Calculated properties

* monoclinic ordered In0.375Ga0.125Al0.5As [Pm]: r2SCAN meta-GGA formation energy -0.50 eV/atom
* orthorhombic Mn3Fe6SiGe2 [Immm]: r2SCAN meta-GGA (remark: doubtful: it includes the strain energy of another functional's geometry) formation energy 0.03 eV/atom
* orthorhombic Cu2HgSiTe4 [Pmn21]: r2SCAN meta-GGA formation energy -0.15 eV/atom
* monoclinic ordered Cs1.5Rb0.25K0.25AuP [Cm]: GGA-PBEsol formation energy -0.46 eV/atom
* hexagonal Sc2TiB6 [P6/mmm]: r2SCAN+D3(BJ)-ATM formation energy -0.99 eV/atom
* Sc4C2F3 [P-3m1]: SevenNet-l3i5 (machine-learned potential) (remark: doubtful: it includes the strain energy of another functional's geometry) formation energy -2.15 eV/atom
* Ga4Se3S [C2/m], sheet, 1 layer: DFT-LDA (remark: doubtful: it includes the strain energy of another functional's geometry) formation energy -0.58 eV/atom
* tetragonal PrCu2Ge2 [I4/mmm]: r2SCAN meta-GGA formation energy -0.64 eV/atom
* monoclinic In3Ga2AlN3As3 [Cm]: r2SCAN meta-GGA formation energy -0.26 eV/atom
* monoclinic As2Se3 (arsenic triselenide) [C2/m]: PET-OMat-S+D3(BJ) (machine-learned potential) formation energy -0.13 eV/atom [lab value: As2Se3 (P21/c): formation enthalpy = -85.9 kJ/mol (at 298 K, by fluorine combustion calorimetry)]
* hexagonal CdZn2S2Se [P63mc]: GGA-PBEsol formation energy -0.70 eV/atom
* tetragonal SrMg4 [I4/m]: r2SCAN+SOC (remark: doubtful: it includes the strain energy of another functional's geometry) formation energy 0.01 eV/atom
* Mg2CdHgTe4 [P3m1]: PET-OMAD-S (machine-learned potential) formation energy -0.54 eV/atom
* tetragonal HfNbCN [P4mm]: HSE06 hybrid DFT formation energy -1.16 eV/atom
* monoclinic RbO2F2 [C2/m]: MS-B86bl (remark: doubtful: it includes the strain energy of another functional's geometry) formation energy -0.84 eV/atom
* HfTaSe2Te2 [C2/m]: optB88-vdW (remark: doubtful: it includes the strain energy of another functional's geometry) formation energy -0.81 eV/atom